r²SCAN+rVV10 run on RbCu2TaTe4 (Ama2) finished: V/N = 30.9 Å³ per atom
r²SCAN+rVV10 run on ZnTe (F-43m) finished: V/N = 28.1 Å³ per atom; vs measured: volume 28.22 Å³/atom (diffraction)